Benchmark for Zr2SC MAX phase (P63/mmc)

Lattice constant a
- measured: 3.396 Å (diffraction)
- measured: 3.4 Å (hexagonal)
- measured: 3.411 Å (211 MAX phase, hexagonal, ceramic, XRD Rietveld refinement)
- measured: 3.39 Å (hexagonal)
- calculated, GGA-PBE: 3.422 Å
- calculated, r²SCAN: 3.428 Å
- calculated, GGA-PBEsol: 3.386 Å

Volume
- measured: 15.12 Å³/atom (diffraction)
- calculated, PET-MAD-S 1.6 (machine-learned potential): 15.54 Å³/atom
- calculated, SevenNet-l3i5 (machine-learned potential): 15.62 Å³/atom
- calculated, MACE-MPA-0 (machine-learned potential): 15.51 Å³/atom
- calculated, SevenNet-0 (machine-learned potential): 15.63 Å³/atom
- calculated, LDA: 14.69 Å³/atom
- calculated, GGA-PBE: 15.49 Å³/atom
- calculated, PET-OMAD-S (machine-learned potential): 15.02 Å³/atom
- calculated, r²SCAN+rVV10: 15.41 Å³/atom
- calculated, r²SCAN: 15.51 Å³/atom
- calculated, GGA-PBEsol: 15.03 Å³/atom
- calculated, SCAN: 15.45 Å³/atom
- calculated, PET-OMat-S (machine-learned potential): 15.52 Å³/atom

Density
- measured: 6.2 g/cm³ (theoretical density from lattice parameters)
- calculated, GGA-PBEsol: 6.26 g/cm³
- calculated, r²SCAN: 6.06 g/cm³
- calculated, r²SCAN+rVV10: 6.1 g/cm³
- calculated, GGA-PBE: 6.07 g/cm³

Band gap
- measured: 0 eV (211 MAX phase, hexagonal, metallic, no gap)
- calculated, revTPSS: 0.00 eV
- calculated, r²SCAN: 0.00 eV
- calculated, LDA (VWN): 0.00 eV
- calculated, HSE06: 0.00 eV
- calculated, LAK: 0.00 eV
- calculated, AM05: 0.00 eV
- calculated, GGA-PBEsol: 0.00 eV
- calculated, TASK: 0.00 eV
- calculated, TPSS: 0.00 eV
- calculated, rSCAN: 0.00 eV
- calculated, optB86b-vdW: 0.00 eV
- calculated, GGA-PBE: 0.00 eV
- calculated, LDA: 0.00 eV
- calculated, mBEEF: 0.00 eV

Resistivity at 300 K
- measured: 176 μΩ cm (211 MAX phase, hexagonal, ceramic, 99.2% dense, 293.15 K, four-probe)
- calculated, phonons alone in r²SCAN, at 300 K: 16.11 μΩ cm
- calculated, r²SCAN: 16.05 μΩ cm
- calculated, GGA-PBEsol: 13.11 μΩ cm

Lattice constant c
- measured: 12.13 Å (MAX phase)
- measured: 12.145 Å (powder XRD)
- measured: 12.11 Å (hexagonal)
- calculated, GGA-PBE: 12.22 Å
- calculated, GGA-PBEsol: 12.1 Å
- calculated, r²SCAN: 12.2 Å

Bulk modulus
- measured: 186 GPa (powder, 295 K, synchrotron XRD in a diamond anvil cell to 46 GPa)
- calculated, GGA-PBE: 167 GPa
- calculated, r²SCAN: 173 GPa
- calculated, GGA-PBEsol: 182 GPa

Thermal expansion at 300 K
- measured: 8.8 10⁻⁶/K (211 MAX phase, polycrystal, dilatometry)
- calculated, PBEsol, fully quasi-harmonic: 6.5 10⁻⁶/K
- calculated, PBEsol, quasi-harmonic to first order: 6.3 10⁻⁶/K